DFT results

[r2SCAN] Mn3 N4 Th1 (I-42m, No. 121): E_form = -0.86 eV atom⁻¹
[r2SCAN] Cr1 O6 Ru1 Sr2 (R-3, No. 148): E_form = -2.43 eV atom⁻¹
[vdW-DF3-opt2] Hf1 Hg2 I6 (P1, No. 1): atomic volume = 41.3 Å^3/atom
[DD-RSH-CAM with spin-orbit coupling] InBr (indium monobromide) (Cmcm, No. 63): calculated VBM–CBM gap = 1.30 eV [experimental value: band gap 2.13 eV (an indirect exciton gap, at 2 K, by wavelength-modulated absorption, on a single crystal)]
[r²SCAN+rVV10] Hf1 P1 S2 Si1 (P-3m1, No. 164): atomic volume = 21.5 Å^3/atom
[r²SCAN+rVV10] La(OH)3·5H2O (P1, No. 1): calculated VBM–CBM gap = 5.13 eV
[PBEsol] ScNi4Rh (F-43m): E_form = -0.31 eV atom⁻¹
[LDA] Na2DyScSe4 (R-3m): E_form = -1.66 eV atom⁻¹
[r²SCAN+rVV10] Mn2MoCl7 (C2): calculated VBM–CBM gap = 2.08 eV
[r2SCAN] Ba1 Co1 F6 Ra1 (I4mm, No. 107): net magnetization = 0.00 μ_B/atom
[r2SCAN] La1 Pb2 Rh2 (P4/nmm, No. 129): density ρ = 10.85 g cm⁻³, atomisation energy per atom = 4.58 eV atom⁻¹, total density of states (TDOS) at EF = 0.65 per eV per atom
[PBE] B13 N1 Si1 (R3m, No. 160): atomic volume = 8.4 Å^3/atom